Calculated properties

* stannite Cu2HgGeS4, -2% [100] uniaxial strain: HSE06 length of lattice vector c 10.68 Å, mass per unit volume 5.461 g/cm³, mean nearest-neighbour distance 2.300 Å, min. Cu–1NN distance 2.325 Å, first-shell Cu bond distance (max.) 2.327 Å, mean transverse strain ε_trans 0.795 %; vs measured: unstrained Cu2HgGeS4 (I-42m): a = 5.487, c = 10.542 Å (diffraction); unstrained Cu2HgGeS4 (stannite, I-42m): density = 5.53 g/cm³ (300 K, X-ray)
* rhombohedral Ga4Al2PSb5 [R3], biaxial ε∥ = -4.5%, (10-10) plane: HSE06 length of lattice vector c 20.07 Å, mass per unit volume 5.216 g/cm³, mean nearest-neighbour distance 2.490 Å, min. Sb–1NN distance 2.565 Å, first-shell Sb bond distance (max.) 2.685 Å, (10-10) out-of-plane strain 3.215 %
* tetragonal Hf2Ir2CoNiAl2 [P-4m2], +2% [100] uniaxial strain: r2SCAN length of lattice vector c 6.122 Å, mass per unit volume 12.72 g/cm³, mean nearest-neighbour distance 2.662 Å, min. Ni–1NN distance 2.663 Å, first-shell Ni bond distance (max.) 2.724 Å, mean transverse strain ε_trans -0.622 %
* tetragonal MgMnCu4Zn2 [P4/mmm], biaxial ε∥ = +3%, (100) plane: r2SCAN length of lattice vector c 6.260 Å, mass per unit volume 7.037 g/cm³, mean nearest-neighbour distance 2.554 Å, min. Mn–1NN distance 2.554 Å, first-shell Mn bond distance (max.) 2.612 Å
* rhombohedral Sn2Ge3SSe4 [R3m], biaxial ε∥ = -1.2%, (10-10) plane: HSE06 length of lattice vector c 52.15 Å, mass per unit volume 5.544 g/cm³, mean nearest-neighbour distance 2.684 Å, min. Se–1NN distance 2.643 Å, first-shell Se bond distance (max.) 3.065 Å, (10-10) out-of-plane strain 0.977 %
* FeCo8 [I4/mmm], -0.8% uniaxial strain along [100]: PBEsol length of lattice vector c 3.484 Å, mass per unit volume 9.309 g/cm³, mean nearest-neighbour distance 2.422 Å, min. Co–1NN distance 2.407 Å, first-shell Co bond distance (max.) 2.496 Å, mean transverse strain ε_trans 0.235 %
* triclinic C10H12As2O4 [P-1]: r2SCAN+D3(BJ) (remark: doubtful) length of lattice vector c 8.537 Å
* tetragonal Ni6SiGe [P4/mmm], -1% [100] uniaxial strain: r2SCAN length of lattice vector c 7.025 Å, mass per unit volume 8.795 g/cm³, mean nearest-neighbour distance 2.442 Å, min. Si–1NN distance 2.432 Å, first-shell Si bond distance (max.) 2.467 Å, mean transverse strain ε_trans 0.351 %
* hexagonal HfCo6Ge6 [P6/mmm], biaxial ε∥ = -0.8%, (10-10) plane: r2SCAN length of lattice vector c 7.618 Å, mass per unit volume 9.739 g/cm³, mean nearest-neighbour distance 2.411 Å, min. Co–1NN distance 2.386 Å, first-shell Co bond distance (max.) 2.601 Å, (10-10) out-of-plane strain 0.534 %
* tetragonal ScPt5Sb [P4/mmm], +2.4% [100] uniaxial strain: r2SCAN length of lattice vector c 7.412 Å, mass per unit volume 15.55 g/cm³, mean nearest-neighbour distance 2.713 Å, min. Sc–1NN distance 2.791 Å, first-shell Sc bond distance (max.) 2.869 Å, mean transverse strain ε_trans -0.813 %
* tetragonal Cs3Ag2I [P4/mmm], +1.5% [100] uniaxial strain: HSE06 length of lattice vector c 13.82 Å, mass per unit volume 4.153 g/cm³, mean nearest-neighbour distance 3.983 Å, min. Ag–1NN distance 3.968 Å, first-shell Ag bond distance (max.) 4.672 Å, mean transverse strain ε_trans -0.307 %
* Mn3N [P6322], +0.8% biaxial strain in the (10-10) plane: r2SCAN length of lattice vector c 4.556 Å, mass per unit volume 6.359 g/cm³, mean nearest-neighbour distance 1.966 Å, min. N–1NN distance 1.966 Å, first-shell N bond distance (max.) 1.976 Å, (10-10) out-of-plane strain -0.460 %
* orthorhombic ScPd5Ge2 [Immm]: PBEsol (remark: doubtful) length of lattice vector c 9.967 Å
* tetragonal WNi4 [I4/m], biaxial ε∥ = -1.5%, (110) plane: r2SCAN length of lattice vector c 3.465 Å, mass per unit volume 12.39 g/cm³, mean nearest-neighbour distance 2.471 Å, min. W–1NN distance 2.487 Å, first-shell W bond distance (max.) 2.567 Å, (110) out-of-plane strain 1.593 %; vs measured: unstrained WNi4 (tetragonal b.c., ordered, I4/m): a = 5.73, c = 3.553 Å (X-ray diffraction)
* tetragonal Fe3ZnCd2 [P4/mmm]: PBEsol (remark: doubtful) length of lattice vector c 11.55 Å
* Bi2Si3O9 [P63/m], +1.5% biaxial strain in the (10-10) plane: r2SCAN length of lattice vector c 9.659 Å, mass per unit volume 5.439 g/cm³, mean nearest-neighbour distance 1.697 Å, min. Bi–1NN distance 2.148 Å, first-shell Bi bond distance (max.) 2.163 Å, (10-10) out-of-plane strain -0.532 %
* tetragonal Ta3Ni4 [I4/mmm], +1% [100] uniaxial strain: r2SCAN length of lattice vector c 19.37 Å, mass per unit volume 13.43 g/cm³, mean nearest-neighbour distance 2.580 Å, min. Ta–1NN distance 2.579 Å, first-shell Ta bond distance (max.) 3.176 Å, mean transverse strain ε_trans -0.381 %
* β-cristobalite SiO2 [I-42d]: HSE06 length of lattice vector c 7.334 Å, mass per unit volume 2.147 g/cm³, mean nearest-neighbour distance 1.609 Å, min. O–1NN distance 1.609 Å, first-shell O bond distance (max.) 1.609 Å; vs measured: a = 5.07, c = 7.17 Å (β-cristobalite); SiO2 (α-tridymite): density = 2.26 g/cm³
* orthorhombic BaPdF5 [Immm]: r2SCAN (remark: doubtful) length of lattice vector c 8.933 Å, mean Ba-site bond distance (CN = 6) 2.577 Å
* hexagonal molybdenum disilicide, biaxial ε∥ = -0.8%, (10-10) plane: HSE06 length of lattice vector c 6.496 Å, mass per unit volume 6.473 g/cm³, mean nearest-neighbour distance 2.526 Å, min. Mo–1NN distance 2.539 Å, first-shell Mo bond distance (max.) 2.676 Å, (10-10) out-of-plane strain 0.388 %; vs measured: unstrained MoSi2 (C40, hexagonal, P6222): density = 6.29 g/cm³ (X-ray); unstrained MoSi2 (CrSi2 type (C40), high-temperature, P6222): c = 6.559 Å
* Pb3P2Se6 [P-3], -1% uniaxial strain along [1-100]: HSE06 length of lattice vector c 6.776 Å, mass per unit volume 6.069 g/cm³, mean nearest-neighbour distance 2.485 Å, min. P–1NN distance 2.263 Å, first-shell P bond distance (max.) 2.265 Å, mean transverse strain ε_trans 0.384 %
* ScRhSnAl4 [P4/mmm], -0.5% biaxial strain in the (100) plane: r2SCAN length of lattice vector c 6.790 Å, mass per unit volume 5.016 g/cm³, mean nearest-neighbour distance 2.643 Å, min. Sc–1NN distance 2.969 Å, first-shell Sc bond distance (max.) 3.021 Å, (100) out-of-plane strain 0.241 %
* hexagonal manganese telluride (MnTe) [P6_3/mmc]: PBEsol (remark: doubtful) length of lattice vector c 6.238 Å; vs measured: a = 4.12, c = 6.7 Å (NiAs type, composition may deviate from nominal)
* tetragonal Fe5PtPd3Ni [P4mm], biaxial ε∥ = -0.5%, (100) plane: PBEsol length of lattice vector c 18.16 Å, mass per unit volume 11.16 g/cm³, mean nearest-neighbour distance 2.585 Å, min. Pd–1NN distance 2.631 Å, first-shell Pd bond distance (max.) 2.653 Å, (100) out-of-plane strain 0.307 %